Formula	Space group	System	Functional	Remark	Result	observed
BaSbO$_3$	No. 12	+2.25% [001] uniaxial strain	HSE06	-	calculated smallest valence-to-conduction band gap at the same k-point 2.683 eV; total energy per atom referenced to zero strain 3.871 meV per atom; uniaxial stress (tension positive) 3.724 GPa	unstrained BaSbO3 (breathing-distorted cubic perovskite, Fm-3m): smallest direct gap 2.54 eV (powder, 300 K, diffuse reflectance spectroscopy)
Ga$_2$BPAs$_2$	No. 44	+3% biaxial strain parallel to (001)	evGW0@r2SCAN	-	calculated smallest valence-to-conduction band gap at the same k-point 1.365 eV	-
As$_4$Se$_5$	No. 11	using the As$_4$S$_5$ cell parameters	GW (G₀W₀@r2SCAN)	-	calculated smallest valence-to-conduction band gap at the same k-point 2.258 eV	-
Li$_2$MgCdP$_2$	No. 115	-	sX-LDA	-	calculated smallest valence-to-conduction band gap at the same k-point 1.820 eV; hole effective mass m$_h$* harmonically averaged over directions 0.288 m_0	-
zinc-blende SiC	-	-	PBE0	-	calculated smallest valence-to-conduction band gap at the same k-point 6.553 eV	smallest direct gap 6.0 eV (3C, 298 K)
SrYAuS$_3$	No. 11	-	GW (G₀W₀@r2SCAN)	-	calculated smallest valence-to-conduction band gap at the same k-point 1.036 eV	-
Ge$_2$SeTe	No. 11	[100]–[010] shear strain: +3.38%	GW (G₀W₀@PBE)	doubtful: the step to a band edge, which was taken from another method's bands, may not hold here	calculated smallest valence-to-conduction band gap at the same k-point 0.413 eV	-
Cs$_3$RhH$_6$	No. 225	-	GW (G₀W₀@HSE06)	-	calculated smallest valence-to-conduction band gap at the same k-point 4.838 eV	-
Cd$_3$Hg$_2$Zn$_3$S$_8$	No. 156	-	HSE06	-	calculated smallest valence-to-conduction band gap at the same k-point 1.606 eV	-
TaNbSe$_5$	No. 129	-	r2SCAN0	-	calculated smallest valence-to-conduction band gap at the same k-point 0.599 eV	-
coesite (SiO$_2$)	No. 15	(100) in-plane biaxial strain of +2%, no out-of-plane cell relaxation	HSE06	-	calculated smallest valence-to-conduction band gap at the same k-point 7.446 eV; median ħω of optical transitions 15.42 eV	unstrained SiO2 (P42/mnm): optical gap 8.75 eV (single crystal, 290 K, optical absorption threshold)
In$_2$Ga$_2$B$_4$AsP$_7$	No. 1	P1 configuration, 17% heteroatomic pairs	evGW@r2SCAN	doubtful: a label or description may not fit the structure that was computed	calculated smallest valence-to-conduction band gap at the same k-point 1.035 eV	-